hexagonal cadmium zinc gallium nitride (Cd₄ZnGaN₂) (space group P6̄m2, no. 187) by MS0 => average DOS within approximately ±0.2 eV of the Fermi level 0.317 states/eV per atom
orthorhombic intermetallic NbCo₆Cu₅ (space group Cmmm, no. 65) by DFT (PBEsol) => V/N 11.3 A^3/atom
TaHg3 (space group P-6m2), on the lattice of TaAu3 by HSE06 hybrid DFT => bulk modulus B0 219 GPa
B1 magnesium sulfide by DFT (PBEsol) => V/N 17.4 A^3/atom; vs experimental value: volume = 17.61 Å³/atom (diffraction)
rhombohedral intermetallic TiNb₂Ir₄Al (space group R3̄m, no. 166) by optB88-vdW => average DOS within approximately ±0.2 eV of the Fermi level 0.741 states/eV per atom
cubic intermetallic Ta₁₂NiRh₃ (space group Fm3̄, no. 202) by r2SCAN meta-GGA => formation energy per atom -0.28 eV per atom
Sc2MoO6 (space group I-42m) by HSE06 hybrid DFT (remark: doubtful: it includes the strain energy of another functional's geometry) => formation energy per atom -2.92 eV per atom
triclinic C₂₂H₃₂S₄ (space group P1̄, no. 2) by r²SCAN+D3(BJ) => V/N 8.8 A^3/atom; vs experimental value: volume = 9.39 Å³/atom (293 K, diffraction)
Nb2S3Te, sheet, +1.6% uniaxial strain along a shortest lattice vector by DFT-LDA => average DOS within approximately ±0.2 eV of the Fermi level 0.857 states/eV per atom, strain energy 1.281 meV/atom, 2D uniaxial stress σ (positive in tension) 0.705 N/m
trigonal hafnium titanium telluride (HfTi₂Te₆) (space group P3̄1m, no. 162), -2.4% isotropic strain within the (0001) plane by rev-vdW-DF2 (remark: doubtful) => strain energy 8.969 meV/atom
orthorhombic Al1 In3 N2 Sb2 (space group Pmm2, no. 25) by DFT (PBEsol) => average DOS within approximately ±0.2 eV of the Fermi level 0.317 states/eV per atom
thortveitite-type indium disilicate, pressure: 10 GPa by HSE06 hybrid DFT => onset energy of strong light absorption (abs. coeff. 10/μm) 6.801 eV, optical reflectivity at a wavelength of 589 nm 6.719 %, index of refraction at 589 nm 1.700, imaginary refractive index (589 nm) 0.000, index of refraction at 193 nm 1.964, imaginary refractive index (193 nm) 0.105
rhombohedral CsIF₆ (cesium hexafluoroiodate(V)) (space group R3̄m, no. 166) by AM05 (remark: doubtful) => harmonic average of the effective mass of holes over crystal directions 5.518 m₀
trigonal chromium palladium telluride (Cr₂PdTe₆) (space group P3̄1m, no. 162) by r²SCAN+rVV10 => formation energy per atom -0.34 eV per atom
La2Rh4FeBi3 (space group P-4m2) by r2SCAN meta-GGA (remark: not the ground state) => bulk modulus B0 108 GPa
tetragonal C₅H₁₂O₄ (space group I4̄, no. 82), pressure: 4 GPa by HSE06+BSE => binding energy of the lowest zero-momentum exciton 1.188 eV, energy of the first bright exciton 5.947 eV, 589 nm refractive index with excitonic contributions included 1.685
SiTe2 (space group Pa-3) by OFR2 => average DOS within approximately ±0.4 eV of the Fermi level 0.574 states/eV per atom
In2AlN3 (space group P3m1), +0.5% uniaxial strain along [0001] by LAK => harmonic average of the effective mass of holes over crystal directions 0.420 m₀
monoclinic Cd4 Pb2 Se3 Te3 (space group Cm, no. 8) by GLLB-SC => CBM effective mass 0.54 m₀
4H hexagonal silver, +1.5% [11̄00]/[112̄0] shear strain by DFT (PBEsol) => average DOS within approximately ±0.2 eV of the Fermi level 0.271 states/eV per atom, average vF 13.69 10⁵ m/s, strain energy 0.258 meV/atom, tangential stress 0.408 GPa
orthorhombic intermetallic Nb₄Co (space group Ibam, no. 72), cell parameters taken from Zr₄Co by DFT (PBEsol) => average DOS within approximately ±0.2 eV of the Fermi level 1.380 states/eV per atom
tetragonal Cl1 Gd1 O4 Sb2 (space group P4/mmm, no. 123) by DFT (PBEsol) => formation energy per atom -2.12 eV per atom
hexagonal intermetallic LaCu (space group P6₃/mmc, no. 194) by DFT (PBEsol) => formation energy per atom -0.09 eV per atom
PbHg2S2Se (space group Cmc21) by HSE06 hybrid DFT => theoretical Eg^dir 2.189 eV